Computed values

At the r2SCAN level, Ni4Ga4Si4H in R3m, No. 160 (NSP calculation) shows a mean atomic volume of 13.0 Å³ per atom.
At the r2SCAN+rVV10 level, Na4P2S6 in C2/m shows a mean atomic volume of 22.1 Å³ per atom.
According to r2SCAN+rVV10, PbS in P-1 has a mean atomic volume of 26.6 Å³ per atom. Experiment gives PbS (Fm-3m) a volume of 26.06 Å³/atom (250 K, diffraction).
According to r2SCAN, Rh5Si3 in Pbam has a mean atomic volume of 13.2 Å³ per atom.
At the r2SCAN+rVV10 level, BaSrCuGaO3Se in P4/nmm, No. 129 shows a mean atomic volume of 15.8 Å³ per atom.
At the r2SCAN level, CsSrRu3IrAs4 in Pmm2, No. 25 shows a mean atomic volume of 22.3 Å³ per atom.
According to r2SCAN, Sc2SbS in Pnma, No. 62 has a mean atomic volume of 22.1 Å³ per atom.
At the r2SCAN level, LaAuAl6 in P4/mmm, No. 123 shows a mean atomic volume of 20.1 Å³ per atom.
According to r2SCAN, NiPt2Ag2 in I4/mmm, No. 139 has a mean atomic volume of 15.1 Å³ per atom.
At the r2SCAN level, Sc7C2O6 in Fm-3m, No. 225 shows a mean atomic volume of 12.0 Å³ per atom.
At the HSE06 level, KZr2N3 in P-3m1 shows a mean atomic volume of 14.1 Å³ per atom.
At the r2SCAN level, Cu2Ni2Mo3O12 in Pnma, No. 62 shows a mean atomic volume of 12.3 Å³ per atom.
At the r2SCAN level, CeThO4 in I4_1/amd, No. 141 shows a mean atomic volume of 14.0 Å³ per atom.
According to r2SCAN, Ba3ZnNb32O56 in Pm, No. 6 has a mean atomic volume of 12.5 Å³ per atom.
At the r2SCAN level, Nb3CN4 in P4_2/n, No. 86 shows a mean atomic volume of 13.4 Å³ per atom.
According to r2SCAN+rVV10, Sr10Nb6O25 in P-6, No. 174 has a mean atomic volume of 17.2 Å³ per atom.